With HSE06@PBE, we obtain for Al₇N₈Y in P3m1 a calculated Eg of 3.76 eV. Calculations on Cd5S4Se in Imm2 with PBEsol yield a conduction-band effective mass of 0.10 mₑ. Calculations on FeB-type YNi in Pnma (+1.6% biaxial strain in the (001) plane, other dimensions held) with MACE-MPA-0 (machine-learned potential) yield an E(ε) − E(0) of 5.098 meV atom⁻¹ and an average in-plane stress (σxx + σyy)/2 (tensile > 0) of 2.423 GPa. With PBE+D3(BJ), we obtain for Mo₂ReS₈W in P3m1 (+2.4% equibiaxial strain in (0001)) a magnetic moment of 0.04 μB per atom. With r2SCAN, we obtain for O₇Sc₂Si₂ in P2₁/m a calculated direct band gap of 5.140 eV. With SevenNet-l3i5 (machine-learned potential), we obtain for CsCl-type RuSc a longitudinal wave velocity of the polycrystalline aggregate of 5.196 km s⁻¹, a transverse sound velocity vt of the polycrystalline aggregate of 2.388 km s⁻¹ and a Debye temperature ΘD from the average sound velocity of 314.0 K. Calculations on LaScAl2O6 in P-3m1 with PBEsol yield a formation enthalpy of -3.15 eV atom⁻¹. Calculations on HfO₈Sn₃ in P-4m2 (using the HfZr₃O₈ cell parameters) with r2SCAN yield a calculated Eg of 1.99 eV. With LDA, we obtain for C₂CdSnZr₄ in P-6m2 an average DOS within approximately ±0.2 eV of the Fermi level of 0.488 states/eV per atom. With rSCAN, we obtain for NaCl-type SrTe (uniaxially strained by -2.4% along [001]) a volume per atom of 37.0 Å³/atom. With revPBE, we obtain for rock-salt TeY in Fm-3m a volume per atom of 29.8 Å³/atom. In experiments on it, the volume is 28.57 Å³/atom (diffraction). Calculations on a 2D sheet of MoO₂ with r2SCAN yield a calculated Eg of 1.01 eV. With SevenNet-0 (machine-learned potential), we obtain for BaCaRu2O6 in Amm2 (remark: without LO-TO splitting) a highest Γ-point phonon frequency of 594 cm^-1. With GFN1-xTB (tight binding), we obtain for N₁₁Si₆Y₃ in P4bm (at a pressure of 1.5 GPa) a calculated direct band gap of 0.520 eV. Calculations on a sheet of PtSSe (+0.8% biaxial strain in its plane) with PBEsol yield a ⟨dNN⟩ of 2.434 Å, a z_max − z_min of the atomic positions of 2.492 Å, a shortest bond length from Pt to its first coordination sphere of 2.412 Å and a longest Pt–X distance (X = first-shell neighbor) of 2.479 Å. Calculations on Cd₃PbSe₄ in Pm-3m (using the BaCd₃Se₄ cell parameters) with PBE yield a ⟨dNN⟩ of 3.033 Å and a mean Pb-site bond distance (CN = 6) of 3.033 Å. Calculations on HfZr2MoN4 in C2/m with LDA yield a calculated Eg of 0.00 eV. With AM05, we obtain for cuprite (Cu₂O) (biaxially strained by +2.4% in the (001) plane, cell otherwise fixed) (remark: without LO-TO splitting) a highest Γ-point phonon frequency of 605 cm^-1. As measured, unstrained Cu2O (cuprite, Pn-3m) has a highest zone-centre phonon of 605 cm⁻¹ (single crystal, infrared reflectance with Kramers-Kronig transformation). With PBEsol, we obtain for C₂VZr in P4/mmm a lattice parameter along the a axis of 3.144 Å, a lattice parameter c of 4.375 Å, a mass per unit volume of 6.382 g cm⁻³, a ⟨dNN⟩ of 2.188 Å, a shortest bond length from V to its first coordination sphere of 2.188 Å and a longest V–X distance (X = first-shell neighbor) of 2.223 Å. Calculations on CoMn₃O₇ in R-3 with PBE+U yield a volume per atom of 11.2 Å³/atom. Calculations on AlN₆Sc₅ in C2/m with PBEsol yield a mass per unit volume of 4.336 g cm⁻³, a ⟨dNN⟩ of 2.174 Å, a lattice parameter along the a axis of 13.61 Å, a cell length b of 3.119 Å, a lattice parameter c of 6.225 Å and a β (conventional cell) of 103.2 deg. With Stillinger-Weber (force field), we obtain for CdHg₄Te₅ in Imm2 a bulk modulus B0 of 42 GPa. With PET-OMat-S (machine-learned potential), we obtain for Ge₃Pt₄Si in Pm a softest optical mode frequency at q = 0 (negative if unstable) of 34.81 cm^-1. Calculations on rutile O₂Sn (initially in the rutile phase) with GW (G₀W₀@PBE) yield a calculated Eg of 1.86 eV. Experimentally, O2Sn (P42/mnm) has a band gap of 3.7 eV (rutile). Calculations on HfNiSi₄V in Cmcm with PBE yield a formation enthalpy of -0.49 eV atom⁻¹. Calculations on Mg₂O₅Zn₃ in R3m (at a pressure of 6 GPa) with mBJ yield a conduction-band effective mass of 0.39 mₑ. Calculations on AlLa₃ in Pm-3m with LDA yield an average DOS within approximately ±0.2 eV of the Fermi level of 1.238 states/eV per atom and a ⟨vF⟩ of 3.491 10⁵ m/s. Calculations on NbCoSn in F-43m (-0.75% biaxial strain in the (001) plane) with PBEsol (remark: doubtful) yield a one-third of the trace of the high-frequency dielectric tensor of 23.89 and a directionally averaged long-wavelength refractive index of 4.888. With PBEsol+D3, we obtain for AlAs₂Ga in Cm a volume per atom of 22.8 Å³/atom. With PBEsol, we obtain for CaO₆PbTi₂ in P4mm (uniaxially strained by -1.2% along [110]) a mean transverse strain ε_trans of 0.702 %. Calculations on wurtzite CGe in P6₃mc with PBEsol yield a calculated Eg of 2.24 eV. Calculations on AlAs₃Ga₅P₃ in Pmm2 (uniaxially strained by -1% along [001]) with PBEsol yield a lattice parameter along the a axis of 3.940 Å, a cell length b of 3.941 Å, a lattice parameter c of 16.47 Å, a mass per unit volume of 4.503 g cm⁻³, a ⟨dNN⟩ of 2.396 Å and a shortest bond length from Ga to its first coordination sphere of 2.369 Å.